Computed values

Ta2Nb2Ni5 (Immm) was studied in PET-OMat-S (machine-learned potential), where its mean atomic volume equals 14.0 Å^3/atom.
monoclinic ordered HfS0.5Te1.5 (C2/m, #12) (under biaxial strain of +3% in the (100) plane) was studied in rev-vdW-DF2, where its mean atomic volume equals 30.6 Å^3/atom.
orthorhombic KH2PO4 (Fdd2, #43) was studied in r2SCAN, where its mean atomic volume equals 12.0 Å^3/atom. Experiment gives it a volume of 11.85 Å³/atom (diffraction).
Within PET-OMAD-S (machine-learned potential), orthorhombic SrSe2 (Pnnm, #58) is found to have a mean atomic volume of 32.4 Å^3/atom.
tetragonal Ga2Al4P3Sb3 (P-4m2, #115) (P-4m2 ordering, 44% unlike pairs) was studied in HSE06, where its mean atomic volume equals 24.5 Å^3/atom.
orthorhombic ordered AlAs0.8Sb0.2 (Imm2, #44) was studied in HSE06, where its mean atomic volume equals 24.0 Å^3/atom.
tetragonal HfNi2Al5 (I4/mmm, #139) was studied in r2SCAN, where its mean atomic volume equals 14.3 Å^3/atom.
Within MACE-MPA-0 (machine-learned potential), hexagonal TiTe (P-6m2, #187) is found to have a mean atomic volume of 21.1 Å^3/atom. In experiments on TiTe (P63/mmc), the volume is 20.34 Å³/atom (diffraction).